Simulation summary

crystal & space group & system & functional & remark & computed band gap Eg [eV] & experiment \\
\hline
BN & F-43m & -0.8% biaxial strain in the (001) plane & DFT (PBE) & - & 4.4 & unstrained BN (cubic, F-43m): band gap = 6.4 eV \\
TiSnSe4 & Imma & -2.25% biaxial strain in the (001) plane, other dimensions held & DFT (PBEsol) & - & 0.0 & - \\
B2 MgLa & Pm-3m & (110) plane strained biaxially by +1%, remaining dimensions unchanged & DFT (PBEsol) & - & 0.0 & unstrained MgLa (Pm-3m): band gap = 0 eV (a metal, no gap) \\
rutile titania & P42/mnm & - & HSEsol & - & 3.3 & band gap = 3.0 eV (rutile, bulk) \\
WTiO5 & I4mm & at 3 gigapascals & PW91 & - & 0.8 & - \\
Sn2NiCu3Ag2 & Pm & ε_[010] = -1.5%, uniaxial & DFT (PBE) & - & 0.0 & - \\
ZnHgMg2O4 & P4mm & under +3.6% shear between [110] and [001] & LAK & doubtful: so small a gap may close between the k-points & 0.1 & - \\
Cs2Pb2Cl3Br3 & P-4m2 & at 1 GPa & PBE+D3(BJ) & - & 1.6 & CsPbBr1.5Cl1.5 (alloy, Pnma) at ambient pressure: band gap = 2.6 eV (diffuse reflectance) \\
ordered AlAs0.5Sb0.5 & C222 & ε_[100] = -1.5%, uniaxial & HSE06@PBE & - & 1.7 & - \\
TiSr2N2Br2 & I4/mmm & - & DFT (PBE) & - & 0.2 & - \\
In2SSe2 & P-3m1 & - & HSE06 hybrid DFT & - & 0.7 & - \\
wurtzite gallium(III) arsenide & P63mc & - & GW (G0W0@PBE) & - & 1.0 & GaAs (zincblende, F-43m): band gap = 1.4 eV \\
ordered AlP0.75As0.25 & Cm & - & DFT (PBEsol) & - & 1.3 & - \\
Co3Fe4Mn & Pm & ε_[001] = -1.5%, uniaxial & r2SCAN meta-GGA & - & 0.0 & - \\
Sc3InN4 & C2/m & C2/m order with 42% unlike pairs & HSE06 hybrid DFT & - & 2.1 & - \\
HfZrO4 & R-3m & - & LAK & - & 4.2 & - \\
Si2N2O & Cmc21 & - & DFT-LDA & - & 5.4 & - \\
Cu4Pt & R-3m & (0001) plane strained biaxially by +1.5%, remaining dimensions unchanged & rSCAN & - & 0.0 & - \\
BiNbLi2O6 & R-3 & (11-20)-plane biaxial strain: -3% & HSE06@PBE & - & 3.2 & - \\
AgInMo2O8 (silver indium molybdate) & I-4 & at 10 gigapascals & DFT (PBE) & - & 0.8 & AgInMo2O8 (phase not stated): optical gap = 2.25 eV (powder, nanostructure, hydrothermal nanosheets, from absorption edge, UV-vis diffuse reflectance) \\
BaI2 (barium iodide) & R-3m & - & PBE0 & - & 5.1 & - \\
Sn6SiO8 & P63mc & ε_[0001] = -1%, uniaxial & HSE06@PBE & - & 2.6 & - \\
Os2P2NF & Pc & - & HSE06@PBE & - & 1.1 & - \\
WMoSe4 & P-3m1 & - & r²SCAN+rVV10 & - & 0.9 & Mo0.5W0.5Se2 (monolayer, P63/mmc): optical gap = 1.57 eV (monolayer, 300 K, photoluminescence) \\